{"compound": "bismuth oxytelluride", "space_group": "I4/mmm", "method": "a Pourbaix diagram (r2SCAN, with tabulated energies of ions and oxides)", "max. dissolved or volatilized atom fraction (O and H not counted, pH 1, E = −0.7 to 0.7 V) [%]": 100, "volume ratio of oxygen-containing solid products to the parent phase at its least stable potential between −0.7 and 0.7 V at pH 1": 0.0, "maximum Pourbaix decomposition energy at pH 1 from −0.7 to 0.7 V [eV/atom]": 0.99}
{"compound": "AlBe₂Mn₂", "space_group": "I4/mmm", "method": "DFT (r2SCAN)", "total magnetic moment per atom [μB/atom]": 0.0}
{"compound": "PdTaSi", "space_group": "Pnma", "method": "DFT (PBE)", "D_calc [g/cm³]": 11.48, "energy above the convex hull of competing phases [meV per atom]": 27, "cohesive energy [eV/atom]": 6.08, "D(E_F) [per eV per atom]": 0.56}
{"compound": "ZrY₂O₄S", "space_group": "R3̄m", "method": "DFT (r2SCAN)", "total magnetic moment per atom [μB/atom]": 0.0}
{"compound": "RhLiK₂Cl₆", "space_group": "P3̄m1", "method": "r2SCAN+rVV10", "D_calc [g/cm³]": 2.82, "energy above the convex hull of competing phases [meV per atom]": -5, "cohesive energy [eV/atom]": 3.46}
{"compound": "PdAl", "space_group": "P213", "system": "compare: mixture", "method": "LDA against the same mixture", "formation energy with respect to competing phases (LDA) [meV per atom]": -99}
{"compound": "ThUO4", "space_group": "I4/mcm", "method": "DFT (r2SCAN)", "remark": "the magnetic order is undecided", "largest local moment [μB]": 1.69, "volume magnetization μ_0M [T]": 0.27, "E(lowest non-FM order) − E(FM) [meV per magnetic atom]": 0.0}
{"compound": "cobalt monosilicide", "space_group": "Pnma", "method": "DFT (r2SCAN)", "total magnetic moment per atom [μB/atom]": 0.0}
{"compound": "VSeCl", "space_group": "I4₁md", "method": "DFT (r2SCAN)", "formation energy from the elements [eV/atom]": -1.2}
{"compound": "UPtSi", "space_group": "Pnma", "system": "no spin", "method": "DFT (r2SCAN)", "formation energy from the elements [eV/atom]": -0.7}
{"compound": "WSeBr4", "space_group": "I4", "method": "hybrid DFT (HSE06)", "computed band gap [eV]": 2.1}
{"compound": "CoZn₄O₅", "space_group": "P3m1", "method": "r2SCAN+U", "largest local moment [μB]": 2.46, "volume magnetization μ_0M [T]": 0.00, "E(lowest non-FM order) − E(FM) [meV per magnetic atom]": -45}
{"compound": "Nb7B4C4", "space_group": "Immm", "method": "DFT (r2SCAN)", "D_calc [g/cm³]": 7.51, "energy above the convex hull of competing phases [meV per atom]": -21, "cohesive energy [eV/atom]": 7.44, "D(E_F) [per eV per atom]": 0.19}
{"compound": "V₇Cs₃O₁₆", "space_group": "P1", "method": "r2SCAN+U", "total magnetic moment per atom [μB/atom]": 0.1}
{"compound": "matlockite-type BaBrF", "space_group": "P4/nmm", "method": "DD-r2SCANH with spin-orbit coupling", "energy by which the lowest direct gap exceeds the band gap with the DD-r2SCANH functional [eV]": 0.00}
{"compound": "double perovskite UYBa₂O₆", "method": "r2SCAN+U", "largest local moment [μB]": 0.89, "volume magnetization μ_0M [T]": 0.00, "E(lowest non-FM order) − E(FM) [meV per magnetic atom]": -1}